Q: What does PBEsol give for alpha-B (-2.4% biaxial strain in the (10-10) plane)?
A: The calculated band gap is 1.26 eV.
In the lab, unstrained B (phase not stated) shows a band gap of 1.55 eV (298 K).

Task: estimate the PBEsol result for ordered CuI0.5Cl0.5 (P-4m2).
Answer: volume 22.3 Å³/atom

Task: estimate the PBEsol result for Sc2AlC2 (I4/mmm) (remark: without LO-TO splitting).
Answer: highest zone-center phonon frequency 712 cm-1

Task: estimate the r²SCAN result for AlAuGa (F-43m) (1 + 1 superlattice).
Answer: Poisson's ratio (Hill average) 0.371, longitudinal speed of sound in a polycrystal 4.111 km/s, transverse speed of sound in a polycrystal 1.859 km/s and elastic Debye temperature 236.9 K

Task: estimate the PBE+D3(BJ) result for brucite MgH2O2 (P-3m1).
Answer: shear modulus (Hill average) 42.44 GPa, Young's modulus (Hill average) 101.8 GPa, elastic constant C11 163.8 GPa, elastic constant C12 46.18 GPa and elastic constant C13 14.09 GPa
Measurements on it find a shear modulus of 35.8 GPa (Brillouin elastic constants), a C11 of 156.7 GPa (brucite, trigonal, single crystal, 300 K, Brillouin scattering), a C12 of 44.4 GPa (brucite (CdI2-type, trigonal), single crystal, 300 K, Brillouin spectroscopy) and a C13 of 12 GPa (brucite, trigonal, single crystal, 300 K, Brillouin scattering).

Task: estimate the PBEsol result for AsCHfZr (P3m1).
Answer: density of states within about 0.2 eV of the Fermi level 0.655 states/eV per atom, mean Fermi velocity 3.042 10⁵ m/s, shear modulus (Hill average) 48.32 GPa, Young's modulus (Hill average) 132.3 GPa, elastic constant C11 251.0 GPa and elastic constant C12 110.6 GPa

Task: estimate the PET-OMAD-S (machine-learned potential) result for LiScAl6 (Fm-3m).
Answer: bulk modulus 72 GPa

Task: estimate the r²SCAN result for CuIrTa2 (I4/mmm).
Answer: density of states within about 0.2 eV of the Fermi level 0.719 states/eV per atom, mean Fermi velocity 4.573 10⁵ m/s, shear modulus (Hill average) 70.07 GPa, Young's modulus (Hill average) 191.6 GPa, elastic constant C11 272.7 GPa and elastic constant C12 235.6 GPa

Q: What does B3LYP give for 2H-CGe (-1% biaxial strain in the (0001) plane)?
A: The calculated band gap is 4.11 eV.

Task: estimate the PBEsol result for Cd3Se4Sn (P4/mmm).
Answer: formation energy -0.46 eV/atom

Q: What does r²SCAN give for BeO4W (F-43m)?
A: The volume is 20.0 Å³/atom.

Q: What does LDA give for KLiTe (P4/nmm) (at 4 GPa) (remark: doubtful)?
A: The hole mass (harmonic mean over directions) is 0.672 m_e.